Computed values

BaP2O4H4 (Ccce) was studied in r2SCAN+D3(BJ), where its lattice constant a equals 6.265 Å, its lattice constant b equals 15.04 Å and its lattice constant c equals 6.135 Å. In experiments on it, a = 6.239, b = 15.584, c = 6.173 Å (296 K, diffraction, on the paper's own axes). Within r²SCAN, a Ba dopant on a Ca site (Ba_Ca) in CaTaAs2 (R-3m) (sublattice concentration 1/7) is found to have a lattice constant a of 3.805 Å, a lattice constant c of 20.72 Å, a mean distance from the doped site to its 6 nearest neighbours of 3.063 Å and a change in volume per atom of 2.613 %. YbRh2Si2 (I4/mmm) was studied in r²SCAN, where its lattice constant a equals 4.042 Å. As measured, it has a = 4 Å (ThCr2Si2 type). Within r²SCAN, a Cd dopant on an Al site (Cd_Al) (site 2 of 2) in La9Al3N2 (P-3m1) (sublattice concentration 1/6) is found to have a lattice constant a of 7.196 Å, a lattice constant c of 8.846 Å, a mean distance from the doped site to its 12 nearest neighbours of 3.638 Å and a change in volume per atom of 0.541 %. Sr2MgZn4Si3 (P-4m2) was studied in r²SCAN, where its lattice constant a equals 4.257 Å and its lattice constant c equals 10.89 Å. Within r²SCAN, a Na dopant on a W site (Na_W) in WRh3 (P6_3/mmc) (sublattice concentration 1/6) is found to have a lattice constant a of 5.457 Å, a lattice constant c of 4.371 Å, a mean distance from the doped site to its 12 nearest neighbours of 2.755 Å and a change in volume per atom of 0.358 %. Within r²SCAN, an Au dopant on a Mg site (Au_Mg) in Mg2C3 (C2/m) (sublattice concentration 1/16) is found to have a lattice constant a of 4.725 Å, a lattice constant b of 4.655 Å, a lattice constant c of 5.192 Å, a mean distance from the doped site to its 6 nearest neighbours of 2.426 Å and a change in volume per atom of 1.361 %. HfTiTa2Ge2 (I4mm) was studied in r²SCAN, where its lattice constant a equals 3.827 Å, its lattice constant c equals 14.47 Å, its density equals 11.49 g/cm³, its mean distance to the nearest neighbour equals 2.699 Å and its shortest distance between two atoms equals 2.681 Å. A P dopant on a N site (P_N) (next to 6 Hf) in Hf2Ti2VN5 (R-3m) (6.67% P-doped) was studied in GGA-PBEsol, where its lattice constant a equals 3.087 Å, its lattice constant c equals 37.66 Å, its mean distance from the doped site to its 6 nearest neighbours equals 2.403 Å and its change in volume per atom equals 3.807 %. Within r²SCAN, a Ru dopant on a Mg site (Ru_Mg) in chalcopyrite MgSiAs2 (sublattice concentration 1/10) is found to have a lattice constant a of 5.889 Å, a lattice constant c of 10.68 Å, a mean distance from the doped site to its 4 nearest neighbours of 2.446 Å and a change in volume per atom of -0.961 %. Hf2TaSi2 (P4/mbm) was studied in r²SCAN, where its lattice constant a equals 6.802 Å, its lattice constant c equals 3.694 Å, its density equals 11.54 g/cm³, its mean distance to the nearest neighbour equals 2.569 Å and its shortest distance between two atoms equals 2.415 Å. A Pt dopant on a Pd site (Pt_Pd) in Ti6PdIn (Pm-3) (sublattice concentration 1/4) was studied in r²SCAN, where its lattice constant a equals 5.131 Å, its mean distance from the doped site to its 12 nearest neighbours equals 2.833 Å and its change in volume per atom equals -0.170 %. Within r²SCAN, an I dopant on a Te site (I_Te) in CrPd5Te (P4/mmm) (sublattice concentration 1/4) (remark: not the ground state) is found to have a lattice constant a of 3.982 Å, a lattice constant c of 7.497 Å, a mean distance from the doped site to its 8 nearest neighbours of 2.730 Å and a change in volume per atom of 0.863 %. A Pb dopant on an Al site (Pb_Al) (4-fold site) in Ca2Al2O5 (Fmmm) (sublattice concentration 1/8) was studied in HSE, where its lattice constant a equals 7.510 Å, its lattice constant b equals 7.593 Å, its lattice constant c equals 14.76 Å, its mean distance from the doped site to its 4 nearest neighbours equals 2.161 Å and its change in volume per atom equals 2.693 %. Within r²SCAN, Sc3Rh2 (P-3m1) is found to have a lattice constant a of 4.485 Å, a lattice constant c of 5.616 Å, a density of 5.782 g/cm³, a mean distance to the nearest neighbour of 2.756 Å and a shortest distance between two atoms of 2.746 Å. Within r²SCAN, Sr5InAl8 (R-3m) is found to have a lattice constant a of 5.888 Å and a lattice constant c of 35.99 Å.